First-principles data

rhombohedral MoVTaC2 [R3m, no. 160], neutral Mo-on-vanadium antisite, 35-site supercell
functional: HSEsol
DOS within ~0.4 eV of E_F: 0.479 states/eV per atom

trigonal Co3Mn2Ge (10-10) surface [P-3m1, no. 164], slab thickness = 10.4 Å
functional: DFT-r2SCAN
net spin moment: 1.66 Bohr magnetons per atom

cubic CuNiTe (110) surface [F-43m, no. 216], slab thickness = 6.1 Å
functional: DFT (LDA)
DOS within ~0.2 eV of E_F: 0.826 states/eV per atom

monoclinic Pt5Rh3 [C2, no. 5], neutral Rh vacancy defect (next to 8 Pt and 4 Rh), rhodium-rich, 32 atoms/cell
functional: DFT-HSE06
remark: doubtful: it includes the strain energy of another functional's geometry
E_f: 0.86 eV

monoclinic Au5Pd5Mg2 [C2/m, no. 12]
functional: r2SCAN+SOC
DOS within ~0.4 eV of E_F: 0.358 states/eV per atom

tetragonal InPd2Zr (110) surface [P4/mmm, no. 123], slab thickness = 4.8 Å
functional: LDA (VWN)
remark: doubtful: it includes the strain energy of another functional's geometry
specific surface energy: 1.28 J m-2

tetragonal Ga5RuSc [P4/mmm, no. 123]
functional: v2-sregTM
DOS within ~0.4 eV of E_F: 0.372 states/eV per atom

tetragonal Cu6BaAs2 [P4/mmm, no. 123], Ge incorporated on the As sublattice, 25% Ge doping
functional: SCAN
DOS within ~0.4 eV of E_F: 0.323 states/eV per atom

tetragonal InZnPt2Sr [I-4m2, no. 119], Hg incorporated on the Zn sublattice, 1/5 substitution
functional: WC
remark: doubtful: it includes the strain energy of another functional's geometry
ΔE_sub: 0.08 eV

rhombohedral Sn6AuPd8 [R-3, no. 148]
functional: DFT (LDA)
DOS within ~0.4 eV of E_F: 0.404 states/eV per atom

hexagonal Sn3CoIr2Sc3 [P-62m, no. 189]
functional: rev-vdW-DF2
DOS within ~0.4 eV of E_F: 0.596 states/eV per atom
spin polarisation near the Fermi level: -7.15 %
highest spin moment of any atom: 0.266 μ_B

monoclinic Al2BaO4 [C2, no. 5]
functional: DFT (LDA)
volume: 14.3 Å3/atom
measured: Al2BaO4 (P6322): volume 14.88 Å³/atom (diffraction)

YRuO3 [Pnma]
functional: DFT-r2SCAN
volume: 11.4 Å3/atom

trigonal ScSiTe3 [P-31m, no. 162], two-dimensional structure, 2-layer-thick film
functional: r2SCAN+rVV10
CBM depth below vacuum: 4.77 eV

rhombohedral NiFe4 (0001) surface [R-3m, no. 166], slab thickness = 10.0 Å
functional: PBEsol+DMFT
maximum long-time d-shell magnetic moment in the paramagnetic phase: 2.203 μ_B
highest instantaneous on-site magnetic moment of the d electrons: 2.607 μ_B

tetragonal ZnAuYLa [P4mm, no. 99]
functional: PET-MAD-S 1.6 (machine-learned potential)
C44: 24.73 GPa
ν (Hill average): 0.342
longitudinal wave speed c_L in a polycrystal: 3.369 km/s
v_t (polycrystal): 1.652 km/s
θ_D from the mean sound velocity: 190.0 K

Fe6Ga2B [P-62m]
functional: DFT-HSE06
remark: doubtful
formation energy from the elements: -0.11 eV per atom

tetragonal NiCo5Cr2 [I4/mmm, no. 139]
functional: PET-OMat-S (machine-learned potential)
formation energy from the elements: 0.04 eV per atom

famatinite-type Cu3AsSe4
functional: optB88-vdW
DOS within ~0.4 eV of E_F: 0.395 states/eV per atom

monoclinic La2Pd6BSn [C2/m, no. 12], neutral Kr in an interstitial position, 30-atom cell, μ_i = μ_i(pure element)
functional: PET-OMAD-S (machine-learned potential)
E_f: 3.71 eV

triclinic Cu5Pt4Co [P-1, no. 2]
functional: MS-B86bl
remark: doubtful: it includes the strain energy of another functional's geometry
formation energy from the elements: -0.09 eV per atom

CdZnSe2 [I-42d], neutral Zn-on-Cd antisite, 32-atom cell, from the pure elements
functional: SevenNet-0 (machine-learned potential)
E_f: -0.09 eV

LaScNiS3 [P21/m], neutral S interstitial, 24-atom cell, from the pure elements
functional: LAK
remark: doubtful: it includes the strain energy of another functional's geometry
E_f: 0.66 eV

tetragonal Ag2Pd9Fe [P4/mmm, no. 123], neutral Pd-on-Ag antisite, 24-site supercell
functional: r2SCAN+rVV10
DOS within ~0.4 eV of E_F: 0.892 states/eV per atom
spin polarisation near the Fermi level: -26.35 %
cell spin magnetic moment: 12.01 μ_B
highest spin moment of any atom: 3.622 μ_B

tetragonal LiO [P42/mnm, no. 136], K incorporated on the Li sublattice, 1/16 substitution
functional: DFT-HSE06
unit-cell parameter a: 4.760 angstrom
unit-cell parameter c: 3.547 angstrom
mean dopant-site bond length (CN = 4): 2.458 angstrom
change in cell volume per atom: 3.681 %

rhombohedral Cu4Ni3Co [R3m, no. 160]
functional: DFT-PBEsol
DOS within ~0.2 eV of E_F: 0.989 states/eV per atom
spin polarisation near the Fermi level: -53.58 %
highest spin moment of any atom: 1.604 μ_B

TaPdF6, two-dimensional structure
functional: r2SCAN+rVV10
workfunction: 6.11 eV

hexagonal Zn3Ir2NiLa3 [P-62m, no. 189]
functional: PET-OMat-S (machine-learned potential)
volume: 20.9 Å3/atom

orthorhombic Sn2Mg2Sr [Cmme, no. 67], Ge incorporated on the Sn sublattice (4-fold site), 1/12 substitution
functional: DFT-r2SCAN
remark: doubtful: it includes the strain energy of another functional's geometry
ΔE_sub: 0.17 eV

tetragonal Al2Co3Nb [P4/mmm, no. 123], Cd incorporated on the Al sublattice, 1/8 substitution
functional: r2SCAN+rVV10
DOS within ~0.4 eV of E_F: 0.601 states/eV per atom

Hf5TiNi4Zn2 [I4/mmm]
functional: PET-OMat-S (machine-learned potential)
largest normal-mode wavenumber at the simulation cell's Brillouin-zone center: 203.8 cm⁻¹

tetragonal Ni5GeSi [P4/mmm, no. 123], neutral Ni vacancy defect (11-fold site), 28-site supercell
functional: DFT-HSE06
DOS within ~0.4 eV of E_F: 0.215 states/eV per atom